DFT results

Calculations on BaPbO2 (P4/mmm, no. 123) with HISS yield a calculated electronic band gap of 1.49 eV.
Calculations on LiCuBi2Se4 (P2/m, no. 10) with HSE06 yield a calculated electronic band gap of 0.77 eV.
With HSE06, we obtain for Ba5Sr3Ca2Zn2 (I4mm) (I4mm order with 47% unlike pairs) a calculated electronic band gap of 0.00 eV.
With HSE06, we obtain for RbMoTeO6 (P312, no. 149) a calculated electronic band gap of 0.00 eV.
With r²SCAN+rVV10, we obtain for NiSb2Se6 (C2/m, no. 12) a calculated electronic band gap of 0.00 eV.
Calculations on WTiTe4 (Cmm2, no. 35) with HSE06 yield a calculated electronic band gap of 0.00 eV.
With HSE06, we obtain for Cs2GeCl2At2 (I4/mmm, no. 139) (cell parameters taken from Cs2SnCl2At2) a calculated electronic band gap of 2.31 eV.
Calculations on Ba2WO5 (Pnma) (+1.5% biaxial strain in the (001) plane) with PBEsol yield a calculated electronic band gap of 2.79 eV. Experiment gives unstrained Ba2WO5 (Pnma) a band gap of 3.9 eV (powder, UV-vis diffuse reflectance).
With HSE06, we obtain for Pb4GaTaO8 (Cmmm) (on the lattice of Ba4GaTaO8) a calculated electronic band gap of 2.87 eV.
Calculations on IrMn2Al3 (P4/mmm, no. 123) with PBEsol+SOC yield a calculated electronic band gap of 0.00 eV.
With PBEsol, we obtain for Mg2GeO4 (I-42d, no. 122) ((001) biaxial strain, ε∥ = +3%, ε⊥ = 0) a calculated electronic band gap of 2.99 eV. Measurements on Mg2GeO4 (spinel, Fd-3m) find an optical gap of 5.1 eV (film, spectroscopic ellipsometry).
With HSE06, we obtain for BiGaWO6 (P312, no. 149) (remark: doubtful: two programs disagree under PBEsol) a calculated electronic band gap of 2.67 eV.